Computed values

We ran PBEsol+DMFT on NiPdZn10 (space group Imm2) and found that its largest long-lived d-shell local moment in the paramagnetic state is 0.036 μB, its maximum equal-time d-shell moment is 0.872 μB and its mass enhancement factor is 1.054.
We ran hybrid DFT (HSE06) on SrLa2SnO6 (space group R-3) (at the lattice parameters of CaLa2SnO6) and found that its computed min. direct gap is 6.444 eV and its orientationally averaged effective hole mass (harmonic average) is 1.024 m₀.
When scheelite-type zirconium germanate (ε_biax = -0.5% in the (001) plane) is calculated with TM, the m_e* is 1.03 m₀.
When sulfur dioxide (SO2) (space group I4_1/amd) is calculated with r2SCAN+rVV10, the atomic volume is 11 Å³/atom. In experiments on SO2 (Aea2), the volume is 18.45 Å³/atom (143 K, diffraction).
When PdAg2Cu3Sn6 (space group P3m1) is calculated with AM05, the computed band-gap energy is 0.0 eV.
We ran hybrid DFT (HSE06) on LuAu2 (space group P6/mmm) (+2.4% axial strain in the [0001] direction) and found that its density of states within about 0.2 eV of the Fermi energy is 0.491 states/eV per atom and its Fermi-surface average of v_F is 7.178 10⁵ m/s.
We ran PBEsol+SOC on Ru2Ir9Co (space group P4/mmm) (at 4.5 GPa) and found that its density of states within about 0.4 eV of the Fermi energy is 1.022 states/eV per atom, its maximum atom-resolved spin moment is 0.639 μB and its largest single-atom μ_orb (magnitude) is 0.027 μB.
We ran r2SCAN+D3(BJ) on In3AlP3As (space group Cm) (+2.4% equibiaxial strain in (010), other strain components zero) and found that its m_e* is 0.08 m₀.
We ran BEEF-vdW on CrRu (space group Pm-3m) and found that its B_0 is 213 GPa.
We ran evGW@r2SCAN on In6AlAs7 (space group R3m) and found that its computed min. direct gap is 0.659 eV.
When AuCu3-type uranium trialuminide (+1.5% axial strain in the [001] direction) is calculated with hybrid DFT (HSE06) (remark: not the ground state), the density of states within about 0.2 eV of the Fermi energy is 0.384 states/eV per atom, the spin polarization P close to the Fermi level is 1.45 %, the maximum atom-resolved spin moment is 2.384 μB, the energy difference ΔE with respect to the unstrained lattice is 2.136 meV/atom and the uniaxial stress σ (positive in tension) is 2.252 GPa.
When RbK2Cu3Sb2 (space group R-3m) is calculated with BLYP, the computed band-gap energy is 1.3 eV.